DFT results

With r²SCAN+rVV10, we obtain for orthorhombic Sb (space group Imma) a V/N of 30.4 Å³ per atom. As measured, Sb (R-3m) has a volume of 29.96 Å³/atom (4 K, diffraction).
With r2SCAN meta-GGA, we obtain for K2SrSnI6 (space group P21/c) a density ρ of 3.94 g/cm^3, a signed distance to the hull of all other phases (positive above) of 11 meV/atom and an atomisation energy per atom of 2.85 eV atom⁻¹.
Calculations on BiHfO3F (space group Pc) with HSE06 hybrid DFT yield a V/N of 14.1 Å³ per atom.
With r2SCAN meta-GGA, we obtain for LaAuAl (space group P-62m) an E_f of -0.79 eV atom⁻¹.
With r2SCAN meta-GGA, we obtain for BiMoF6 (space group Fm-3m) a max. atomic moment of 1.73 μB, a μ0M of 0.22 T and a magnetic energy difference ΔE = E_other − EFM (lowest-energy other order) of 0.0 meV per magnetic atom.
Calculations on WS2 (space group Pma2) with DFT (PBE) yield a density ρ of 5.99 g/cm^3, a signed distance to the hull of all other phases (positive above) of 157 meV/atom and an atomisation energy per atom of 5.51 eV atom⁻¹. In the lab, WS2 (P63/mmc) shows a cohesive energy of 5.78 eV per atom. In the lab, WS2 (tungstenite, hexagonal, P63/mmc) shows a density of 7.5 g/cm³ (283 K).
Calculations on Cu2Pd5O8 (space group Immm) with r2SCAN meta-GGA yield an E_f of -0.58 eV atom⁻¹.
With DFT (PBE), we obtain for Ca5SbAs2 (space group I4/mcm) an E_f of -1.08 eV atom⁻¹.
With a learned potential (on structures that it relaxed and DFT didn't), we obtain for tetragonal SnHgNa₂S₄ (space group I4̄) (ion: Na, by: vacancy, directions: 1) a MLIP energy barrier for sodium migration via the vacancy mechanism of 0.19 eV.
With PBE force theorem, we obtain for rhombohedral AlGaRh₄Co₂ (space group R3̄m) (transition: Curie) a paramagnetic Curie temperature θp (force theorem) of 735 K, a spin-wave bandwidth (magnetic force theorem) of 154 meV and a Dsw (magnetic force theorem) of 673 meV Å².
Calculations on Li4NiWO6 (space group C2) with r2SCAN meta-GGA (remark: the magnetic order is undecided) yield a max. atomic moment of 1.62 μB, a μ0M of 0.00 T and a magnetic energy difference ΔE = E_other − EFM (lowest-energy other order) of 0.0 meV per magnetic atom.
With r2SCAN meta-GGA, we obtain for orthorhombic AgHCl₃ (space group Pnma) a net magnetic moment μ of 0.00 μB per atom.
Calculations on half-Heusler NiTbSb (space group F4̄3m) with r2SCAN meta-GGA yield a density ρ of 8.88 g/cm^3 and a signed distance to the hull of all other phases (positive above) of -76 meV/atom.
Calculations on tetragonal Au₂Pd₄RhY (space group P4/mmm) with DFT (PBE) yield an E_f of -0.36 eV atom⁻¹.
With an optimally tuned hybrid (PBE-based), we obtain for tetragonal MgLi₂SiSe₄ (space group I4̄) a tuned short-range exact-exchange mixing parameter of 40.3 % and a WF spread Ω for the orbital used to tune the hybrid of 2.17 Å².
Calculations on rhombohedral NpSc₆O₁₂ (space group R3̄) with DFT (PBEsol) (remark: the magnetic order is undecided) yield a max. atomic moment of 0.94 μB, a μ0M of 0.05 T and a magnetic energy difference ΔE = E_other − EFM (lowest-energy other order) of 0.0 meV per magnetic atom.
With r2SCAN meta-GGA, we obtain for Ba2CuO2(CO3) (space group I-42m) a net magnetic moment μ of 0.00 μB per atom.
Calculations on rhombohedral MoNiF₆ (space group R3̄) with r²SCAN+U yield a max. atomic moment of 1.75 μB, a μ0M of 0.00 T and a magnetic energy difference ΔE = E_other − EFM (lowest-energy other order) of -27 meV per magnetic atom.
With DFT (PBE), we obtain for cubic Ru₂NbHf (space group Fm3̄m) a net magnetic moment μ of 0.00 μB per atom.
With r2SCAN meta-GGA, we obtain for orthorhombic NaGeB₃ (space group Pnnm) an E_f of -0.09 eV atom⁻¹.
With HSEsol, we obtain for tetragonal Tl₂LiNaTe₄ (space group I4̄2m) an E_f of -0.40 eV atom⁻¹.
With r²SCAN+rVV10, we obtain for orthorhombic AgSbTe (space group Pnma) a V/N of 32.6 Å³ per atom.
Calculations on orthorhombic Os₂VTa₃Ge₃ (space group Amm2) with r2SCAN meta-GGA yield an E_f of -0.29 eV atom⁻¹.
Calculations on trigonal SnCl₂ (space group P31m) with r²SCAN+rVV10 yield a net magnetic moment μ of 0.00 μB per atom.